Calculated properties

Q: What does MACE-MPA-0 (machine-learned potential) give for TiSiO₄ (P3̄m1)?
A: The Voigt–Reuss–Hill shear modulus is 27.17 GPa, the Hill Young's modulus EH is 75.32 GPa, the elastic stiffness coefficient c11 is 141.2 GPa, the elastic stiffness coefficient c12 is 82.81 GPa, the elastic stiffness coefficient c13 is 86.21 GPa and the elastic stiffness coefficient c33 is 218.9 GPa.

Task: estimate the MACE-MPA-0 (machine-learned potential) result for Cd₃MnS₄ (Pmm2).
Answer: Voigt–Reuss–Hill shear modulus 14.81 GPa, Hill Young's modulus EH 40.58 GPa, maximum zone-centre vibrational frequency of the computational cell 295.6 cm⁻¹, νH 0.370, aggregate compressional wave velocity VP 4.090 km/s and aggregate shear-wave velocity VS 1.857 km/s

Experiment gives SiO2 (P41212) a shear modulus of 39.1 GPa (Hill average of Brillouin-scattering elastic constants), a Young's modulus of 65 GPa (low cristobalite, 296 K), a C11 of 59.4 GPa (single crystal, Brillouin scattering), a C12 of 3.8 GPa (Brillouin scattering) and a C13 of -4.4 GPa (Brillouin scattering).
Q: What does r2SCAN+SOC give for alpha-cristobalite SiO₂ (P4₁2₁2)?
A: The Voigt–Reuss–Hill shear modulus is 42.45 GPa, the Hill Young's modulus EH is 64.63 GPa, the elastic stiffness coefficient c11 is 57.23 GPa, the elastic stiffness coefficient c12 is 4.70 GPa and the elastic stiffness coefficient c13 is -9.10 GPa.

Task: estimate the PET-OMAD-S (machine-learned potential) result for NbGe2 (I4/mmm) (started as MoSi2 type).
Answer: Voigt–Reuss–Hill shear modulus 94.70 GPa, Hill Young's modulus EH 231.3 GPa, E − E(Fddd) 81.72 meV atom⁻¹, νH 0.221, aggregate compressional wave velocity VP 5.660 km/s and aggregate shear-wave velocity VS 3.386 km/s

Q: What does DFT (PBE) give for YSc2N3 (Immm)?
A: The Voigt–Reuss–Hill shear modulus is 135.9 GPa, the Hill Young's modulus EH is 326.2 GPa, the νH is 0.200, the aggregate compressional wave velocity VP is 8.655 km/s, the aggregate shear-wave velocity VS is 5.301 km/s and the Debye temperature from elastic constants is 748.1 K.

Q: What does SevenNet-l3i5+D3(BJ) (machine-learned potential) give for Li₂TaNbO₆ (P4mm)?
A: The Voigt–Reuss–Hill shear modulus is 59.45 GPa, the Hill Young's modulus EH is 154.8 GPa, the elastic stiffness coefficient c11 is 306.2 GPa, the elastic stiffness coefficient c12 is 44.92 GPa, the elastic stiffness coefficient c13 is 86.31 GPa and the elastic stiffness coefficient c33 is 160.4 GPa.

Task: estimate the DFT-LDA result for SnGeS3Se (P1).
Answer: Voigt–Reuss–Hill shear modulus 13.81 GPa, Hill Young's modulus EH 34.67 GPa, νH 0.256, aggregate compressional wave velocity VP 3.182 km/s and aggregate shear-wave velocity VS 1.823 km/s

Task: estimate the MACE-MPA-0 (machine-learned potential) result for Ti₂RhAl₃ (Pmm2).
Answer: Voigt–Reuss–Hill shear modulus 54.98 GPa, Hill Young's modulus EH 145.6 GPa, νH 0.324, aggregate compressional wave velocity VP 6.484 km/s, aggregate shear-wave velocity VS 3.307 km/s and Debye temperature from elastic constants 443.5 K

Task: estimate the PET-OMat-S (machine-learned potential) result for HfW₅N₆ (C2/m).
Answer: Voigt–Reuss–Hill shear modulus 114.8 GPa, Hill Young's modulus EH 298.2 GPa, νH 0.299, aggregate compressional wave velocity VP 5.216 km/s, aggregate shear-wave velocity VS 2.792 km/s and Debye temperature from elastic constants 416.1 K

Q: What does PET-OMAD-S (machine-learned potential) give for Ta4C3N (Pm-3m)?
A: The Voigt–Reuss–Hill shear modulus is 152.0 GPa, the Hill Young's modulus EH is 391.9 GPa, the elastic stiffness coefficient c11 is 672.2 GPa, the elastic stiffness coefficient c12 is 127.5 GPa, the elastic stiffness coefficient c44 is 100.7 GPa and the νH is 0.289.

Q: What does r2SCAN+SOC give for In₂Ga₃Sb₅ (C2)?
A: The Voigt–Reuss–Hill shear modulus is 28.45 GPa, the Hill Young's modulus EH is 71.23 GPa, the νH is 0.252, the HV (empirical estimate) is 4.296 GPa, the aggregate compressional wave velocity VP is 3.926 km/s and the aggregate shear-wave velocity VS is 2.261 km/s.

Q: What does PET-OMat-S (machine-learned potential) give for CoSb2 (Pa-3)?
A: The Voigt–Reuss–Hill shear modulus is 9.35 GPa, the Hill Young's modulus EH is 27.18 GPa and the E − E(Pnnm) is 122.2 meV atom⁻¹.

Task: estimate the LAK result for Cd₂STe (P4̄m2).
Answer: Voigt–Reuss–Hill shear modulus 16.13 GPa, Hill Young's modulus EH 43.18 GPa, elastic stiffness coefficient c11 77.44 GPa, elastic stiffness coefficient c12 22.97 GPa and elastic stiffness coefficient c13 38.53 GPa

Q: What does PBE+D3(BJ) give for Hf₂S₃Se (P3m1)?
A: The Voigt–Reuss–Hill shear modulus is 27.88 GPa, the Hill Young's modulus EH is 67.53 GPa, the elastic stiffness coefficient c11 is 138.0 GPa, the elastic stiffness coefficient c12 is 26.19 GPa and the elastic stiffness coefficient c13 is 8.69 GPa.

Q: What does PET-OMat-S (machine-learned potential) give for Nb₃Te₅Se (Cm)?
A: The Voigt–Reuss–Hill shear modulus is 41.26 GPa, the Hill Young's modulus EH is 101.0 GPa, the νH is 0.223, the aggregate compressional wave velocity VP is 4.002 km/s, the aggregate shear-wave velocity VS is 2.388 km/s and the Debye temperature from elastic constants is 267.7 K.

Task: estimate the MACE-MPA-0 (machine-learned potential) result for AuNi₃Sn₄ (C2/m).
Answer: Voigt–Reuss–Hill shear modulus 37.27 GPa and Hill Young's modulus EH 98.66 GPa